Computed values

Ba3Zr3Sn2C2 in P-4m2
functional: RPBE
volume: 27.0 Å³/atom

Ba<sub>2</sub>TiRuO<sub>6</sub> in No. 123
functional: GGA-PBEsol
lowest optical phonon at the zone centre (negative if imaginary): 75.42 cm⁻¹

zirconium(III) nitride (ZrN) in No. 194
functional: DFT-LDA
remark: doubtful
mean Fermi velocity: 4.864 10⁵ m/s

Ca2TiMoO6 in Fm-3m
functional: r²SCAN
remark: doubtful: it includes the strain energy of another functional's geometry
formation energy: -2.97 eV/atom

NaTa<sub>3</sub>O<sub>8</sub> in No. 59
functional: GGA-PBEsol
volume: 14.3 Å³/atom
measured: NaTa3O8 (Ibam): volume 11.05 Å³/atom (diffraction)

titanium orthosilicate (TiSiO<sub>4</sub>) in No. 164, P = 8 GPa
functional: r²SCAN
lattice constant a: 5.286 Å
lattice constant c: 9.408 Å
density: 2.041 g/cm³
mean distance to the nearest neighbour: 1.657 Å
shortest distance from Ti to its first shell of neighbours: 1.743 Å
longest distance from Ti to its first shell of neighbours: 1.788 Å

Mg<sub>2</sub>AsI in No. 160
functional: PET-OMat-S (machine-learned potential)
volume: 33.0 Å³/atom

InAlPAs in No. 160, under biaxial strain of -1% in the (0001) plane
functional: HSE06@PBE
calculated smallest direct gap: 1.509 eV

PtPdSi in F-43m, +3% biaxial strain in the (001) plane, other dimensions held
functional: GGA-PBE
density of states within about 0.2 eV of the Fermi level: 0.457 states/eV per atom
mean Fermi velocity: 6.746 10⁵ m/s
mean in-plane stress, positive in tension: 9.616 GPa

PbSi<sub>4</sub>C<sub>5</sub> in No. 160
functional: GGA-PBEsol
calculated smallest direct gap: 0.907 eV

Co<sub>2</sub>NiSi<sub>6</sub> in No. 139, under biaxial strain of -1.2% in the (001) plane
functional: PET-OMat-S (machine-learned potential)
lowest optical phonon at the zone centre (negative if imaginary): 140.1 cm⁻¹

T-phase bismuth iron oxide, +1.6% (001) biaxial strain, out-of-plane dimension fixed
functional: rev-vdW-DF2
net magnetic moment: 0.00 μB/atom
measured: BiFeO3 (perovskite): saturation moment per atom 0.01 μB (in a saturating field, 5 K, weak ferromagnetism of canted antiferromagnet, epitaxial film, SQUID magnetometry)